DFT results

Crystal & Space group & System & Method & Minimum direct G0W0 band gap (HSE06 starting point) [eV] & Minimum direct gap minus fundamental gap (G0W0 on HSE06) [eV] & experiment \\
\hline
BaNH & I4mm & - & G0W0 from HSE06 & 3.47 & 0.00 & - \\
Ba2BeH6 & P3m1 & start: HSE06 & G0W0 from HSE06 & 5.16 & 0.47 & - \\
K2ZnTe2 & I4/mmm & start: HSE06 & G0W0 from HSE06 & 4.91 & 0.46 & K2ZnTe2 (Ibam): band gap = 3.0 eV (powder, optical) \\
K2VO(O2)2F & Pnma & start: HSE06 & G0W0 from HSE06 & 6.59 & 0.02 & - \\
LiAlS2 & I-42d & start: HSE06 & G0W0 from HSE06 & 5.73 & 0.00 & - \\
KVO3 & Pbcm & - & G0W0 from HSE06 & 5.89 & 0.00 & band gap = 3.1 eV (powder, 295 K, diffuse reflectance) \\
tetragonal BiOCl & P4/nmm & - & G0W0 from HSE06 & 4.73 & 0.46 & smallest direct gap = 3.5 eV (298 K, optical absorption) \\
LiCaN & Pnma & start: HSE06 & G0W0 from HSE06 & 2.91 & 0.00 & - \\
K3NBr6 & C2/m & start: HSE06 & G0W0 from HSE06 & 4.60 & 0.00 & - \\